Computed values

Within GGA-PBEsol, Ni<sub>8</sub>Ge<sub>3</sub>Si<sub>5</sub> (No. 6) (under biaxial strain of -2.25% in the (001) plane) is found to have a volume per atom of 12.0 Å^3/atom.
Within MACE-MPA-0 (machine-learned potential), CoPd2NiGe4 (Pm) (-1.5% biaxial strain in the (001) plane) is found to have a volume per atom of 14.7 Å^3/atom.
hafnium ditelluride (No. 164) (uniaxial strain ε = +2.4% along [0001]) was studied in DFT-LDA, where its lowest zone-center optical phonon frequency (negative if imaginary) equals 104.1 cm⁻¹.
Within GGA-PBE, Hf<sub>5</sub>ZrN<sub>6</sub> (No. 10) (under biaxial strain of +2% in the (001) plane) is found to have an average DOS within approximately ±0.4 eV of the Fermi level of 0.294 states/eV per atom.
Al<sub>4</sub>Ta<sub>3</sub>C<sub>6</sub> (No. 166) was studied in DFT-LDA, where its average DOS within approximately ±0.4 eV of the Fermi level equals 0.219 states/eV per atom.
BZO (No. 140) (-1.5% strain along [001], no Poisson relaxation) was studied in GGA-PBEsol, where its energy difference ΔE with respect to the unstrained lattice equals 3.573 meV/atom and its uniaxial stress (tension positive) equals -5.155 GPa.
Al<sub>3</sub>PAs<sub>2</sub> (No. 156) was studied in r2SCAN+D3(BJ), where its elastic constant C<sub>13</sub> equals 42.10 GPa, its elastic constant C<sub>33</sub> equals 165.2 GPa and its elastic constant C<sub>44</sub> equals 41.51 GPa.
Within DFT-LDA, SnGeS<sub>3</sub>Se (No. 1) (under biaxial strain of -1.5% in the (001) plane) is found to have a volume per atom of 24.1 Å^3/atom.
K<sub>2</sub>Hg<sub>2</sub>BiSb (No. 187) was studied in WC, where its volume per atom equals 35.2 Å^3/atom.
Y<sub>3</sub>Sc<sub>4</sub>GaN<sub>8</sub> (No. 47) (uniaxial strain ε = +1% along [100]) was studied in GGA-PBEsol, where its lattice parameter along the a axis equals 3.297 angstrom, its unit-cell parameter b equals 6.486 angstrom, its c equals 9.196 angstrom, its density equals 5.306 g cm⁻³, its average nearest-neighbor distance equals 2.257 angstrom and its d<sub>min</sub>(N–first shell) equals 2.214 angstrom.
Within AM05, In3ScN4 (P-43m) is found to have a volume per atom of 15.2 Å^3/atom.
Within vdW-DF2, herzenbergite (tin(II) sulfide) is found to have a volume per atom of 30.0 Å^3/atom. When it is measured, the volume is 24.19 Å³/atom (diffraction).
RuIrCo<sub>2</sub> (No. 12) was studied in GGA-PBEsol, where its magnetic moment per atom equals 0.64 μB per atom.
Cd<sub>10</sub>SSe<sub>9</sub> (No. 8) (+1.5% shear deformation between [010] and [100]) was studied in optB88-vdW, where its CBM effective mass equals 0.06 m₀.
Within GGA-PBEsol, ZnGeSi2O7 (C2) (fixed ZnSnSi2O7 cell) is found to have a lowest zone-center optical phonon frequency (negative if imaginary) of -47.33 cm⁻¹.
Within rigid-ion Morse (force field), SrCaSn2O6 (P4/mmm) (remark: without LO-TO splitting) is found to have an ω<sub>max</sub>(Γ) of 836 cm⁻¹.
Within GGA-PBEsol, W<sub>3</sub>Ti (No. 166) (in the unit cell of W<sub>3</sub>Mo) is found to have an average DOS within approximately ±0.2 eV of the Fermi level of 0.884 states/eV per atom, a ⟨v<sub>F</sub>⟩ of 4.719 10⁵ m/s, a free-carrier plasma energy in the ab plane of 6.445 eV, a (ρλ)_avg over directions of 6.828 10⁻¹⁶ Ω m², a ρλ figure of merit for basal-plane transport of 7.412 10⁻¹⁶ Ω m² and a (ρλ)_c of 5.898 10⁻¹⁶ Ω m².
An isolated sheet of WMoS<sub>2</sub>Se<sub>2</sub> (strained +0.75% along both in-plane axes) was studied in HSE06@PBE, where its electron affinity (EA) equals 3.58 eV.
Within B3LYP, K<sub>3</sub>BaSe<sub>2</sub>I (No. 123) (in the unit cell of K<sub>3</sub>BaSe<sub>2</sub>Br) is found to have a calculated E<sub>g</sub> of 2.11 eV.
Al<sub>2</sub>PAs (No. 8) was studied in PBE+D3(BJ) (remark: doubtful), where its CBM effective mass equals 0.31 m₀.
CdHgSe<sub>2</sub> (No. 115) (under biaxial strain of -1% in the (001) plane) was studied in GGA-PBEsol, where its calculated E<sub>g</sub> equals 0.00 eV.
Within GGA-PBEsol, In2GaP3 (Imm2) is found to have a formation energy of -0.26 eV atom⁻¹.
Al<sub>4</sub>Sb<sub>3</sub>P (No. 215) was studied in MACE-MPA-0 (machine-learned potential), where its hardness (Vickers, empirical estimate) equals 4.352 GPa, its v<sub>L</sub> (polycrystal) equals 5.008 km/s, its transverse elastic wave velocity in the polycrystal equals 2.736 km/s and its Debye temperature (elastic) equals 302.1 K.
Within HSE06 hybrid DFT, zirconium(IV) sulfide (No. 14) is found to have a calculated direct gap E<sub>g</sub>,dir of 1.796 eV.